Within DFT-PBEsol, ordered Ga0.2Al0.8P0.4As0.6 [I-4m2] (-1.5% [110] uniaxial strain) is found to have a static relative permittivity of 11.6.

Within r2SCAN+D3(BJ), Cu2InGaSe4 [I-4] is found to have a static relative permittivity of 10.8.

KNa4CuO2Se [P4/mmm] (+3% strain along [001], no Poisson relaxation) was studied in DFT-PBEsol, where its static relative permittivity equals 8.9.

Within DFT (r2SCAN), orthorhombic perovskite LaGaO3 is found to have a static relative permittivity of 27.0. Experimentally, it has a static permittivity of 25 (single crystal).